First-principles data

Ti$_2$AlCuO$_6$ (R3, No. 146) by DFT-HSE06 => theoretical electronic band gap 2.24 eV
In$_5$As$_3$Sb$_2$ (R3m, No. 160) by DFT-PBEsol => theoretical electronic band gap 0.00 eV; vs measured: InAs0.6Sb0.4 (random alloy without CuPt ordering, F-43m): band gap 0.12 eV (film, 13 K, photoluminescence)
NbBiLi$_2$O$_6$ (R3, No. 146) by HSE06@PBE => theoretical electronic band gap 2.69 eV
MgTe$_3$ (P-42$_1$m, No. 113) by vdW-DF2 => theoretical electronic band gap 0.39 eV
alpha-disodium disulfide by DFT-PBEsol => theoretical electronic band gap 0.73 eV
cubic HfO2 (Fm-3m) by GW (G0W0 from PBE) => theoretical electronic band gap 5.37 eV; vs measured: HfO2 (amorphous): band gap 5.7 eV (electron energy loss spectroscopy)
SiO2 (I4/mmm), -3% uniaxial strain along [100], other dimensions held by DFT-PBEsol => theoretical electronic band gap 5.47 eV; vs measured: unstrained SiO2 (amorphous, fused silica): band gap 9.0 eV (298 K)
HgCdSeTe (R3m, No. 160), at 2 GPa by HSE06+D3(BJ) => theoretical electronic band gap 0.39 eV
GeSnSe$_4$, 2D sheet, on the lattice of ZrSnSe4 by DFT (LDA) (remark: doubtful: the gap is so narrow that the bands may be crossed or inverted) => theoretical electronic band gap 0.10 eV
Y$_2$O$_2$Te (yttrium oxytelluride) (I4/mmm, No. 139), -1% biaxial strain in the (001) plane by HSE06@PBE => theoretical electronic band gap 1.71 eV
InP (indium monophosphide), -1% uniaxial strain along [111] by WC => theoretical electronic band gap 0.50 eV; vs measured: unstrained InP (F-43m): band gap 1.34 eV (298 K)
Zr$_2$SrBaO$_6$ (Amm2, No. 38), -1.5% uniaxial strain along [010] by PBE0@PBE => theoretical electronic band gap 5.77 eV